Simulation summary

Cu2LiSi (Fm-3m, no. 225), (110) surface plane, film 8.0 angstroms in thickness / optB88-vdW / E_vac − E_F 3.98 eV
Mo2TaTi (P4/mmm, no. 123), scandium incorporated on the tantalum sublattice (Sc_Ta), sublattice concentration 1/8 / DFT-r2SCAN / density of states within about 0.4 eV of the Fermi energy 1.241 states/eV per atom
Ba3NbO9SrTa (P3m1, no. 156) / vdW-DF-C09 (remark: doubtful: the result may have an error that comes from the set-up or the analysis) / m_e* 0.74 mₑ
laitakarite (Bi4Se3) (R-3m), Be substituting for Bi (3-fold site), 1 in 16 / HSE06+D3(BJ) (remark: doubtful) / total spin moment m_s of the cell 0.000 Bohr magnetons / maximum local spin moment 0.000 Bohr magnetons
Y3RhNi (P21/m) / PET-OMat-S (machine-learned potential) / atomic volume 23.1 Å3/atom
T′-phase CuLa2O4, bromine incorporated on the oxygen sublattice (Br_O) (6-fold site), sublattice concentration 1/20 / DFT-PBEsol / density of states within about 0.4 eV of the Fermi energy 0.105 states/eV per atom
B2LaMnTi (F222, no. 22) / MACE-MPA-0 (machine-learned potential) / atomic volume 14.7 Å3/atom
AgGa2Rh2 (P4/mbm, no. 127), neutral rhodium-on-silver antisite defect (Rh_Ag), 30 atoms/cell / DFT-r2SCAN / average outward displacement of the defect's nearest neighbors -0.012 Å / largest displacement magnitude among host-lattice atoms 0.148 Å
anti-B-sesquioxide-type Mg3N2, (100) surface plane, film 15.3 angstroms in thickness / DFT-HSE06 (remark: doubtful: it includes the strain energy of another functional's geometry) / surface formation energy 1.57 J/m2
AgGaMg2Se4 (I-42m, no. 121) / SOGGA / K_0 54 GPa
AuIrTi4 (P4/mmm, no. 123), (101) surface plane, film 11.6 angstroms in thickness / DFT-r2SCAN / E_vac − E_F 3.24 eV
Mg5Zn (R32, no. 155), (10-10) surface plane, film 9.2 angstroms in thickness / HISS / theoretical band gap 0.00 eV
Ga5AlN4P2 (P3), neutral N vacancy (next to 1 Al and 3 Ga), 36-atom cell / DFT-HSE06 / theoretical energy separation between the highest filled and lowest empty states 0.000 eV
ordered Sr0.5Ca0.5AuZn (P-3m1, no. 164), (11-20) surface plane, film 11.3 angstroms in thickness / r²SCAN+SOC / density of states within about 0.2 eV of the Fermi energy 0.522 states/eV per atom
AsLaORu (P4/nmm, no. 129) / HISS / density of states within about 0.4 eV of the Fermi energy 0.198 states/eV per atom
Ta4GeS7 (Cm), close pair / DFT-HSE06 (remark: doubtful: it includes the strain energy of another functional's geometry) / energy change ΔE on forming the pair from isolated defects -1.653 eV
Ga6NbTi (P4/mmm, no. 123) / HISS / density of states within about 0.4 eV of the Fermi energy 0.182 states/eV per atom
orthorhombic GeMgN2, cobalt incorporated on the germanium sublattice (Co_Ge), sublattice concentration 1/8 / DD-RSH-CAM (remark: doubtful: the run may have ended in a false, metastable or unconverged electronic or spin state) / theoretical maximum gap around the Fermi energy 2.985 eV / theoretical energy separation between the highest filled and lowest empty states 1.550 eV / total spin moment m_s of the cell 3 Bohr magnetons / maximum local spin moment 3.046 Bohr magnetons [measured: GeMgN2 (Pna21): band gap 4.28 eV (film, optical transmittance)]
ordered In0.75Al0.25As0.5Sb0.5 (P1, no. 1), neutral arsenic monovacancy (V_As) (next to 2 Al and 2 In), 32-atom cell, chemical potentials of the pure elements / DFT-r2SCAN / E_form 3.14 eV
Ca3SnSe4 (P4/mmm), (110) surface, 11.8 Å film / DFT-r2SCAN / ionization energy 4.29 eV
BrIS2Zr (P-1, no. 2), sheet, 1L / rev-vdW-DF2 / cleavage energy 0.22 J/m2
CaGeIr2Si (I4mm, no. 107), neutral silicon-on-germanium antisite defect (Si_Ge), 25 atoms/cell / DFT-r2SCAN / average outward displacement of the defect's nearest neighbors -0.038 Å / largest displacement magnitude among host-lattice atoms 0.078 Å
Cu2Se4SnZn (C2, no. 5) / DFT-PBEsol / atomic volume 22.7 Å3/atom [measured: Cu2Se4SnZn (I-42m): volume 22.93 Å³/atom (diffraction)]
MoV (P4/nmm, no. 129), (110) surface plane, film 10.8 angstroms in thickness / DFT (LDA) / density of states within about 0.2 eV of the Fermi energy 0.930 states/eV per atom
GeI2La2 (R-3m, no. 166), phosphorus incorporated on the germanium sublattice (P_Ge), sublattice concentration 1/7 / DD-RSH-CAM (remark: doubtful) / total spin moment m_s of the cell 1 Bohr magnetons
EuZnSbF (P4/nmm), (100) surface, 8.5 Å film / DFT-HSE06 / theoretical band gap 0.97 eV
Pd3Ti4V (P4/mmm, no. 123), (110) surface plane, film 10.2 angstroms in thickness / DFT-PBEsol / density of states within about 0.2 eV of the Fermi energy 1.290 states/eV per atom / spin polarization near E_F 6.51 % / maximum local spin moment 0.976 Bohr magnetons
Sc2Pt4ZnSi3 (P-4m2), neutral Zn-on-Si antisite (8-fold site), 30-atom cell, from the pure elements / DFT-PBEsol / E_form 0.68 eV
CuSr2 (I4/mcm, no. 140), (101) surface plane, film 7.7 angstroms in thickness / HSEsol / density of states within about 0.2 eV of the Fermi energy 0.589 states/eV per atom
Rh, (001) surface plane, film 13.2 angstroms in thickness / optB88-vdW (remark: doubtful: it includes the strain energy of another functional's geometry) / surface formation energy 2.64 J/m2
BiGa4In (P6/mmm, no. 191), (11-20) surface plane, film 9.5 angstroms in thickness / DFT-PBEsol / E_vac − E_F 4.06 eV
BeCu2I4 (I-42m, no. 121), (101) surface plane, film 21.0 angstroms in thickness / WC / EA 3.04 eV